First-principles data

* (100) SiGe surface [Imm2, #44], 5.9 Å film, hydrogen-capped: DFT (PBE) electron affinity (EA) 3.15 eV
* Ga3InN4 [Pm, #6], V_{Ga}^0 (site 3 of 3), 32-atom cell: RPBE net spin magnetisation per cell 3 Bohr magnetons, maximum local spin moment 0.570 Bohr magnetons
* GeSiO4 [C2221], (110) surface, 10.2 Å film: DFT (PBE) surface formation energy 1.06 J/m^2
* (11-20) NbTiC surface [P3m1, #156], 6.2 Å film: DFT (PBE) workfunction 3.30 eV
* NiCoSi2 [P21, #4]: MACE-MPA-0 (machine-learned potential) cell volume per atom 10.9 A^3/atom
* hcp palladium [P63/mmc, #194]: DFT (PBEsol) cell volume per atom 14.6 A^3/atom; vs measured: Pd (Fm-3m): volume = 14.71 Å³/atom (diffraction)
* cassiterite (stannic oxide), (100) surface plane, 9.5 Å film: DFT (PBEsol) ionisation energy 8.06 eV; vs measured: SnO2 (P42/mnm): ionisation energy = 7.9 eV
* BiSb3Se2Te4, neutral Te vacancy (site 1 of 4) in a sheet, 20-atom cell: HSE06@PBE electron affinity (EA) 4.10 eV
* (001) Pt2Mo-type Ni2V surface, 11.3 Å film: DFT (PBEsol) surface formation energy 3.08 J/m^2
* sodium niobium oxide (NaNbO3) [Pm-3m, #221]: DFT (PBE) lattice constant a 3.974 Å, density 4.337 g/cm3, mean NN distance 2.151 Å, mean bond length at the Nb site for 6-fold coordination 1.987 Å; vs measured: a = 3.93 Å (phase I, cubic perovskite, approximate value); NaNbO3 (orthorhombic, Pbcm): density = 4.55 g/cm³
* Ti3NbSi8 [Amm2]: DFT (PBE) electronic DOS in a window of about ±0.4 eV centered on the Fermi energy 0.332 states/eV per atom
* (10-10) vanadium aluminium carbide MAX phase surface, 10.0 Å film: DFT (r2SCAN) workfunction 3.91 eV
* Co3B [Pnma], (001) surface, 4.3 Å film: DFT (PBEsol) surface formation energy 3.03 J/m^2
* Sn2VS6 [C2/m, #12], ultrathin sheet, 2 layers: PBE+D3(BJ) maximum local spin moment 1.011 Bohr magnetons
* ZnMg5O6 [C2/m, #12], V_{Mg}^0 (site 3 of 3), 24-atom cell, from the pure elements: rSCAN (remark: doubtful: it includes the strain energy of another functional's geometry) formation energy E_f 9.00 eV
* LiGeSi [R3m]: PET-MAD-S 1.6 (machine-learned potential) cell volume per atom 19.4 A^3/atom